Simulation summary

[LAK] L21 Pd₂ZrAl: E_f = -0.71 eV/atom
[vdW-DF-cx] Ba₂BiInSe₅ in Cmc2₁, orthorhombic: E_f = -1.26 eV/atom
[B3LYP] C16 Zr₂Ni in I4/mcm, tetragonal: E_f = -0.32 eV/atom; vs measured: formation enthalpy = -93.61 kJ/mol (298 K, direct synthesis calorimetry)
[BEEF-vdW] Bi4Ge3O12 in I-43d: E_f = -1.49 eV/atom